DFT results

With CHGNet 0.3.0 (machine-learned potential), we obtain for Co$_{2}$RuO$_{4}$ [Imma] a V/N of 10 Å3/atom.

With LAK, we obtain for Pb2HfTiO6 [P4/mmm] a theoretical minimum direct band gap of 2.199 eV.

With HSE06@PBE, we obtain for alpha-quartz silica [P3$_{2}$21] (+1.2% [0001] uniaxial strain) a theoretical minimum direct band gap of 7.939 eV. Measurements on unstrained SiO2 (P42/mnm) find an optical gap of 8.75 eV (single crystal, 290 K, optical absorption threshold).

With HSE06+D3(BJ), we obtain for LuCuNBr [P3m1] a theoretical minimum direct band gap of 3.382 eV.